Simulation summary

Experimentally, Y2C (R-3m) has a volume of 22.71 Å³/atom (diffraction). Y2C (space group P63/mmc) was studied in SOGGA, where its volume equals 22.5 Å³ per atom.
Within TM, ReV₂ (space group P-3m1) is found to have a volume of 13.6 Å³ per atom.
AgIn₃Sr₂ (space group Cm) was studied in r2SCAN meta-GGA, where its volume equals 28.7 Å³ per atom.
Within r2SCAN meta-GGA, CaNa₄Sb₂ (space group R-3m) is found to have a volume of 28.5 Å³ per atom.
AlCTiW (space group P-3m1) was studied in PET-MAD-S 1.6 (machine-learned potential), where its volume equals 13.6 Å³ per atom.
Within PET-OMat-S (machine-learned potential), chalcopyrite-type CuN₂P (+0.8% uniaxial strain along [001]) is found to have a volume of 9.8 Å³ per atom.
In the lab, unstrained CdS (P63mc) shows a volume of 25.12 Å³/atom (diffraction). wurtzite CdS (space group P63mc) (+2% uniaxial strain along [11-20]) was studied in r2SCAN meta-GGA, where its volume equals 25.6 Å³ per atom.
RuAuZnSn (space group F-43m) was studied in HSE06 hybrid DFT, where its volume equals 16.3 Å³ per atom.
Within SevenNet-l3i5 (machine-learned potential), GaSc₂Ti (space group P4/mmm) is found to have a volume of 19.8 Å³ per atom.
Within OFR2, AgZn₅ (space group P-62m) is found to have a volume of 14.2 Å³ per atom.
When Yb2O2Se (P-3m1) is measured, the volume is 16.41 Å³/atom (diffraction). ytterbium oxide selenide (space group P-3m1) was studied in GAM, where its volume equals 16.9 Å³ per atom.
Within r2SCAN meta-GGA, Ba2AuO2Cl (space group R-3m) is found to have a volume of 26.0 Å³ per atom.